| formula | space group | system | functional | remark | formation energy [eV/atom] | lab value |
|---|---|---|---|---|---|---|
| Nb2AsPO10 | P-4m2 | - | DFT-PBE | - | -2.21 | - |
| scandium tantalate | Pc | - | SevenNet-l3i5 (machine-learned potential) | - | -3.15 | - |
| α-bismuth oxide | P21/c | - | MACE-MPA-0 (machine-learned potential) | - | -1.39 | formation enthalpy = -574 kJ/mol, or -1.19 eV/atom (monoclinic, 298 K) |
| VSSe | P63mc | - | DFT (LDA) | doubtful: it includes the strain energy of another functional's geometry | -0.89 | - |
| ε-indium monoselenide | P-6m2 | two-dimensional (2D) nanosheet, 1 layer thick | PBE+D3(BJ) | - | -0.41 | - |
| monoclinic KO3Cl | P21/m | - | optB86b-vdW | doubtful: it includes the strain energy of another functional's geometry | -0.91 | formation enthalpy = -95.1 kcal/mol (single crystal, 298 K) |
| Ta-W-Mo compound TaWMo | Amm2 | - | DFT-PBEsol | - | -0.12 | - |
| WTe2 | Pmn21 | - | MACE-MPA-0 (machine-learned potential) | doubtful: it includes the strain energy of another functional's geometry | -0.11 | formation enthalpy = -38 kJ/mol (single crystal, 298.15 K, fluorine combustion calorimetry) |
| ordered Cd0.375Hg0.125Zn0.5Se | R3m | - | r²SCAN+rVV10 | doubtful: it includes the strain energy of another functional's geometry | -0.67 | - |
| Fe6SnGe2Si3 | P3m1 | - | DFT-PBEsol | - | -0.28 | - |
| Cu-Cd-Sn compound Cu2CdSn | P-6m2 | - | MACE-MPA-0 (machine-learned potential) | - | 0.07 | - |
| SnPtS2Se2 | C2/m | - | DFT-r2SCAN | doubtful: it includes the strain energy of another functional's geometry | -0.47 | - |
| Sn3Se5S | - | two-dimensional (2D) nanosheet | DFT-PBEsol | - | -0.34 | - |
| Mg-Au-Al compound MgAu2Al | P63/mmc | - | PBE+D3 | doubtful: it includes the strain energy of another functional's geometry | -0.57 | - |
| In3P2Sb | P3m1 | - | DFT-PBE | - | -0.14 | - |
| MoW2GeSi5 | Cm | - | rSCAN | doubtful: it includes the strain energy of another functional's geometry | -0.28 | - |
| ordered Zr0.5Ti0.5O2 | P2/c | - | WC | doubtful: it includes the strain energy of another functional's geometry | -3.36 | ZrTiO4 (alloy, Pbcn): formation enthalpy = -2024 kJ/mol (298 K, oxide-melt solution calorimetry) |
| Ti-Mo-Ga compound Ti3Mo3Ga4 | Amm2 | - | DFT-PBEsol | - | -0.32 | - |
| HfSn2S6 (hafnium tin sulfide) | R-3 | two-dimensional (2D) nanosheet, 1 layer thick | PBE+D3(BJ) | - | -0.77 | - |
| ZrSSe | R3m | two-dimensional (2D) nanosheet, 1 layer thick | r²SCAN+rVV10 | doubtful: it includes the strain energy of another functional's geometry | -1.46 | - |
| ordered TiVSi0.5Ge1.5 | Fmm2 | - | DFT-PBE | - | -0.31 | - |
| C49 titanium disilicide | Cmcm | - | DFT-PBE | doubtful: it includes the strain energy of another functional's geometry | -0.56 | TiSi2 (Fddd): formation enthalpy = -42.9 kcal/mol (298 K) |
| Al6P5N | P31m | - | PBEsol+D3 | doubtful: it includes the strain energy of another functional's geometry | -0.67 | - |
| LuSc5Ta2O14 (lutetium scandium tantalum oxide) | C2 | - | DFT-r2SCAN | doubtful: it includes the strain energy of another functional's geometry | -3.62 | - |
| GaAlO3 (gallium aluminum oxide) | R3c | - | SevenNet-l3i5 (machine-learned potential) | - | -2.41 | - |
| ordered Hf0.25Zr0.75Si | Pm | - | MACE-MPA-0 (machine-learned potential) | - | -0.92 | - |
| SrZrAg2Ga2 | Imm2 | - | MACE-MPA-0 (machine-learned potential) | - | -0.28 | - |
| AgBS2 | I-42d | - | DFT-r2SCAN | doubtful: it includes the strain energy of another functional's geometry | -0.34 | - |
| K2NaCoF6 (potassium sodium cobalt fluoride) | F-43m | - | DFT-PBEsol | - | -2.31 | - |
| sodium bismuth sulfide | Fdd2 | - | DFT-PBE | doubtful: it includes the strain energy of another functional's geometry | -0.73 | - |
| Ba4CdSnAs4 | Cm | - | DFT (LDA) | doubtful: it includes the strain energy of another functional's geometry | -0.89 | - |
| orthorhombic tungsten diphosphide | - | - | DFT (LDA) | doubtful: it includes the strain energy of another functional's geometry | -0.48 | - |